## Al<sub>2</sub>PtTa (I4/mmm, no. 139), on the lattice of TaNiAl2
DFT-PBEsol results
average DOS within approximately ±0.2 eV of the Fermi level: 0.487 states/eV per atom
avg. Fermi velocity v<sub>F</sub>: 4.146 10⁵ m/s

## rutile (O<sub>2</sub>Ti), +1.5% biaxial strain in the (001) plane, other dimensions held
DFT-PBEsol results
E<sub>strained</sub> − E<sub>unstrained</sub>: 5.842 meV/atom
average in-plane stress (tensile positive): 6.489 GPa

## AgF<sub>3</sub>Rb (Pm-3m, no. 221), +0.5% uniaxial strain along [111]
SevenNet-0 (machine-learned potential) results
atomic volume: 17 Å3/atom
measured: unstrained AgF3Rb (I4/mcm): volume = 16.94 Å³/atom (diffraction)

## ordered Sc<sub>0.8</sub>In<sub>0.2</sub>N (C2/m, no. 12), +1.6% uniaxial strain along [001]
DFT-PBEsol results
first-shell In bond distance (max.): 2.322 angstrom
mean transverse strain ε<sub>trans</sub>: -0.303 %

## CoTe<sub>2</sub>Zn (R3m, no. 160)
DFT-PBEsol results
average DOS within approximately ±0.2 eV of the Fermi level: 0.689 states/eV per atom
avg. Fermi velocity v<sub>F</sub>: 3.508 10⁵ m/s
spin polarization near E<sub>F</sub>: -11.21 %
largest single-site spin moment (m<sub>max</sub>): 1.262 μ_B

## ordered In<sub>0.5</sub>Ga<sub>0.5</sub>S<sub>0.125</sub>Se<sub>0.875</sub> (P3m1, no. 156), +1.5% biaxial strain in the (0001) plane
PBEsol+D3 results
remark: doubtful: the gap is so narrow that the bands may be inverted
conduction-band effective mass: 0.08 mₑ

## β-NiZn (Pm-3m)
revTPSS results
atomic volume: 11 Å3/atom
measured: volume = 12.30 Å³/atom (diffraction)

## HfO<sub>7</sub>Sr<sub>3</sub>Ti (I4mm, no. 107), -1.5% uniaxial strain along [001]
DFT-PBEsol results
E<sub>strained</sub> − E<sub>unstrained</sub>: 2.522 meV/atom
uniaxial stress σ (positive in tension): -3.809 GPa

## BeS<sub>4</sub>Zn<sub>3</sub> (P3m1, no. 156), +1% biaxial strain in the (11-20) plane
DFT (r2SCAN) results
atomic volume: 19 Å3/atom

## ordered InSe<sub>0.5</sub>S<sub>0.5</sub> (Pmn2<sub>1</sub>, no. 31)
PBE+D3 results
hole effective mass (harmonic mean over directions): 0.550 mₑ

## Sr2ZrTiO6 (I4/m), -0.5% uniaxial strain along [001]
DFT (r2SCAN) results
lattice parameter along the a axis: 5.651 angstrom
lattice constant c: 8.064 angstrom
density: 5.293 g/cm^3
average nearest-neighbor distance: 2.104 angstrom
shortest Ti–neighbor distance in the first coordination shell: 1.957 angstrom
first-shell Ti bond distance (max.): 1.966 angstrom

## N<sub>8</sub>Si<sub>3</sub>Zr<sub>3</sub> (R3, no. 146), on the lattice of Zr3Ge3N8
TASK results
calculated E<sub>g</sub> (direct): 3.190 eV

## Co<sub>7</sub>Fe<sub>2</sub>MnPt<sub>2</sub> (Pmm2, no. 25)
MACE-MPA-0 (machine-learned potential) results
atomic volume: 12 Å3/atom

## O<sub>3</sub>Pb<sub>2</sub>Pd (Immm, no. 71)
DFT-PBE results
average DOS within approximately ±0.2 eV of the Fermi level: 0.152 states/eV per atom

## Ga6P5As (Pmm2), +1.6% biaxial strain in the (100) plane
DFT (LDA) results
calculated E<sub>g</sub> (direct): 0.779 eV

## Hf<sub>3</sub>N<sub>7</sub>Zr<sub>4</sub> (C2/m, no. 12), +1% biaxial strain in the (100) plane
PET-OMat-S (machine-learned potential) results
atomic volume: 12 Å3/atom